{"formula": "Ta2NbVO10", "sg": "Pm", "xc": "SCAN", "remark": "doubtful: it includes the strain energy of another functional's geometry", "ΔHf [eV per atom]": -2.9}
{"formula": "Ga3P2Sb", "sg": "P3m1", "xc": "DFT (PBEsol)", "bulk modulus B [GPa]": 69}
{"formula": "Zr3Ge2O10", "sg": "I4/mmm", "case": "pressurized to 1.5 GPa", "xc": "DFT (PBE)", "average volume per atom [A^3/atom]": 11}
{"formula": "LaGaSc2O6", "sg": "R3", "xc": "HSE06 hybrid DFT", "calculated band gap [eV]": 6.1}
{"formula": "Pd3Bi2AlI2", "sg": "I-4m2", "case": "pressurized to 4.5 GPa", "xc": "PBE+D3(BJ)", "average volume per atom [A^3/atom]": 23}
{"formula": "hexagonal GST225", "measured": "a = 4.2, c = 17.2 Å (stable trigonal, electron diffraction), density = 6.35 g/cm³ (trigonal, single crystal, X-ray density)", "xc": "rVV10", "cell parameter a [Å]": 4.351, "c-axis length [Å]": 17.34, "mass density [g/cm3]": 5.998, "mean nearest-neighbour (NN) spacing [Å]": 3.047}
{"formula": "TiMo", "sg": "R-3m", "xc": "DFT-LDA", "remark": "doubtful: it includes the strain energy of another functional's geometry", "relative total energy (Pmm2 phase taken as zero) [meV atom⁻¹]": 258.5}
{"formula": "TaGe", "sg": "P63/mmc", "case": "at 4 GPa, started as wurtzite", "xc": "r2SCAN meta-GGA", "D(E) averaged from about 0.2 eV below to about 0.2 eV above EF [states/eV per atom]": 0.729, "⟨vF⟩ [10⁵ m/s]": 4.522}
{"formula": "PdIr3GeSi3", "sg": "Pm", "xc": "SevenNet-l3i5 (machine-learned potential)", "ΔHf [eV per atom]": -0.6}
{"formula": "HfCl4", "sg": "P2/c", "measured": "density = 3.9 g/cm³, a = 6.327, b = 7.377, c = 6.2 Å (diffraction, on the paper's own axes)", "xc": "PBE+D3(BJ)", "mass density [g/cm3]": 3.899, "mean nearest-neighbour (NN) spacing [Å]": 2.376, "cell parameter a [Å]": 6.305, "lattice parameter b [Å]": 7.388, "c-axis length [Å]": 6.175, "angle β between the conventional lattice vectors a and c [degrees]": 108.5}
{"formula": "Ti4Si3Ge", "sg": "P2/m", "case": "at 15 GPa", "xc": "DFT (PBEsol)", "calculated band gap [eV]": 0.0}
{"formula": "Cd2TeS", "sg": "P-4m2", "xc": "DFT (PBE)", "frequency of the lowest Γ-point optical mode (negative values denote imaginary frequencies) [cm^-1]": 43.98}
{"formula": "4H-zinc monosulfide", "sg": "P6_3mc", "case": "input structure: variant 1 in space group P63mc", "xc": "SevenNet-l3i5+D3(BJ) (machine-learned potential)", "C44 [GPa]": 25.07, "energy relative to wurtzite [meV atom⁻¹]": -4.37}
{"formula": "LiBGeO4", "sg": "I-4", "case": "(001) plane strained biaxially by -2.4%", "xc": "HSE06@PBE", "calculated band gap [eV]": 6.7}
{"formula": "Cu3Au-type La3In", "xc": "PBE+rVV10L", "D(E) averaged from about 0.2 eV below to about 0.2 eV above EF [states/eV per atom]": 1.429, "⟨vF⟩ [10⁵ m/s]": 2.931}
{"formula": "MgZn2S3", "sg": "Pmm2", "xc": "r2SCAN meta-GGA", "ΔHf [eV per atom]": -1.2}